Simulation summary

- PbAs2S4 in Pnma, uniaxially strained by -2.25% along [001]: HSE06@PBE calculated smallest direct gap 1.524 eV
- ordered In1.5Ga0.5O3 in R3: optB88-vdW calculated smallest direct gap 1.286 eV
- In2GaP3 in Imm2, shear strain of +6.75% between the [010] and [001] directions: GW (G0W0 from PBE) calculated smallest direct gap 1.233 eV
- PtPdSe2S2, freestanding sheet, +1.5% uniaxial strain along the shortest lattice vector: PW91 calculated smallest direct gap 1.362 eV
- CaAl2HfO6 in R32: GW (G0W0 from PBE) calculated smallest direct gap 5.686 eV
- tetragonal HfO2, uniaxially strained by +1.5% along [001]: GW (G0W0 from PBE) calculated smallest direct gap 6.420 eV; vs expt.: unstrained HfO2 (phase not stated): smallest direct gap 5.9 eV
- ordered Ge0.25Si0.75O2 in C2/m: GLLB-SC calculated smallest direct gap 6.727 eV
- BaTe2 in I4/mcm, (001) in-plane biaxial strain of -1%: PBE0 calculated smallest direct gap 2.290 eV
- perovskite HgTiO3 in R-3c, uniaxially strained by +2% along [1-100]: HSE03 calculated smallest direct gap 2.493 eV
- LiAlSbNbO6 in Pm: PBEsol calculated smallest direct gap 2.859 eV
- ZnTiCl6 in R-3: PBEsol0 calculated smallest direct gap 3.860 eV
- SnS2, sheet: HSE06@PBE calculated smallest direct gap 2.712 eV
- Ba2SrZr2SnO9 in P3m1, (0001) in-plane biaxial strain of -2%: PBE0@PBE calculated smallest direct gap 6.696 eV
- ordered In0.375Ga0.5Al0.125P in Pm: PBE+D3 calculated smallest direct gap 0.972 eV
- hexagonal LaCl3, (0001) in-plane biaxial strain of +3.6%: PBEsol calculated smallest direct gap 3.746 eV; vs expt.: unstrained LaCl3 (P63/m): band gap 7.0 eV
- Mg3As2 in Pn-3m, (001) in-plane biaxial strain of +2.4%: PBE0 calculated smallest direct gap 1.966 eV; vs expt.: unstrained Mg3As2 (cubic, Ia-3): band gap 2.6 eV